Calculated properties

1. BaPt2S3 (P41212): PBE cell volume per atom 24 Å³/atom [lab value: volume 23.55 Å³/atom (diffraction)]
2. N6Nb5Ta (R32), at 3 GPa: PET-OMat-S (machine-learned potential) cell volume per atom 11 Å³/atom
3. Ba2O6PbTi (P4/mmm): PBE cell volume per atom 15 Å³/atom
4. CdPbSeTe (R3m): PBE cell volume per atom 29 Å³/atom
5. As4BIn4P (I4mm): PBE cell volume per atom 22 Å³/atom
6. CMoNTa (P3m1): PBEsol cell volume per atom 11 Å³/atom
7. Li2MoPbSe4 (Pmm2), at 2 GPa: PBEsol cell volume per atom 21 Å³/atom
8. alpha′-NaO5V2: PBEsol cell volume per atom 12 Å³/atom [lab value: volume 12.12 Å³/atom (diffraction)]
9. Bi2Mg2O7 (C2/m): SevenNet-0 (machine-learned potential) cell volume per atom 16 Å³/atom
10. CaPb2 (P6_3/mmc), -2% biaxial strain in the (0001) plane: PET-OMat-S (machine-learned potential) cell volume per atom 32 Å³/atom
11. bcc Mo, at 1.5 GPa: rev-vdW-DF2 cell volume per atom 16 Å³/atom [lab value: Mo (Im-3m) at ambient pressure: volume 15.58 Å³/atom (diffraction)]
12. Au2CuSn3 (P-3m1), +0.75% uniaxial strain along [0001]: PET-OMat-S (machine-learned potential) cell volume per atom 22 Å³/atom